DFT results

| formula | symmetry | method | result | observed |
|---|---|---|---|---|
| KNaSb2S4 | P1 | r2SCAN meta-GGA | ρ_calc 3.18 g/cm3; atomisation energy per atom 3.17 eV/atom | - |
| Rb2BiH | No. 62 | r2SCAN meta-GGA | mean atomic volume 44 Å³/atom | - |
| SmSF | P4/nmm | r2SCAN meta-GGA | mean atomic volume 17 Å³/atom | volume = 17.29 Å³/atom (diffraction) |
| TaReS | P4/nmm | r2SCAN meta-GGA | calculated electronic band gap 0.0 eV | - |
| orthorhombic SrCuO2 | - | DFT (PBE) | maximum on-site magnetic moment 0.26 Bohr magnetons; spontaneous magnetization 0.00 T; min(E_non-FM) − E_FM -6 meV per magnetic atom | - |
| Zr2NbAu | P42/mmc | r2SCAN meta-GGA | formation energy per atom -0.3 eV/atom | - |
| KSrCeSbO6 | F-43m | HSE06 hybrid DFT | calculated electronic band gap 4.0 eV | - |
| Sc2Fe3Ga | No. 194 | r2SCAN+rVV10 | net magnetization 0.0 μB per atom | - |
| CdBi2Se | R-3m | r2SCAN+rVV10 | calculated electronic band gap 0.0 eV | - |
| Co2Ge3Te3 | No. 148 | r2SCAN+rVV10, averaged at 300 K | ⟨m_h*⟩ 0.16 m0 | - |
| iodide sodalite (Na4Al3Si3O12I) | - | DD-r2SCANH with spin-orbit coupling | calculated electronic band gap 7.3 eV | - |
| Lu3As2Te | No. 164 | r2SCAN+rVV10 | net magnetization 0.0 μB per atom | - |
| Pd2CuBe | No. 225 | DFT (PBEsol) | net magnetization 0.0 μB per atom | - |
| RbAsH2 | No. 7 | DFT (PBEsol) | net magnetization 0.0 μB per atom | - |
| hexagonal InGaO3 | P63/mmc | r2SCAN, of the electrons alone | birefringence magnitude 0.016; refr. index 2.018 | - |
| BiCl3 (bismuth(III) chloride) | No. 176 | time-dependent LDA | position of the main maximum of −Im(1/ε) in TD-DFT 19.5 eV | - |
| full-Heusler Ru2TiSn | - | r2SCAN meta-GGA | thermal pressure coefficient at 300 K (r2SCAN) 4.71 MPa/K; absolute value of the r²SCAN mean coefficient of linear thermal expansion (CLTE) at 300 K 7.1 10⁻⁶/K | - |
| Nd2SbTe3 | P-4m2 | r2SCAN+rVV10 | mean atomic volume 30 Å³/atom | - |
| RbBr3 | I4/mcm | r2SCAN meta-GGA | ρ_calc 3.56 g/cm3; E_hull (compound itself excluded from the hull) 34 meV atom⁻¹; atomisation energy per atom 2.22 eV/atom | - |
| NaSbSe2 | No. 15 | HSE06 hybrid DFT | calculated electronic band gap 0.8 eV | NaSbSe2 (Fm-3m): band gap = 1.3 eV (298 K, approximate) |
| LiSmSe2 | P3m1 | r2SCAN meta-GGA | mean atomic volume 27 Å³/atom | - |
| KAuCdPo2 | I-4m2 | r2SCAN+rVV10 | ρ_calc 8.08 g/cm3; E_hull (compound itself excluded from the hull) 79 meV atom⁻¹; atomisation energy per atom 2.61 eV/atom; N(E_F) 0.01 per eV per atom | - |
| nitronium nitrate (nitrogen(V) oxide) | No. 194 | HSE06 hybrid DFT | calculated electronic band gap 3.2 eV | - |
| BaNbO2N | No. 99 | DFT (PBEsol) | low-frequency dielectric constant 51 | - |